| crystal | space group | system | theory | volume [Å³ per atom] | measured |
|---|---|---|---|---|---|
| Hf-Ir-Al compound Hf₂IrAl₃ | R3̄m | - | LDA | 16.1 | - |
| TiAl3-type TaNi₃ | - | -2.4% biaxial strain in the (001) plane | r2SCAN+SOC | 11.7 | unstrained TaNi3 (I4/mmm): volume 12.26 Å³/atom (diffraction) |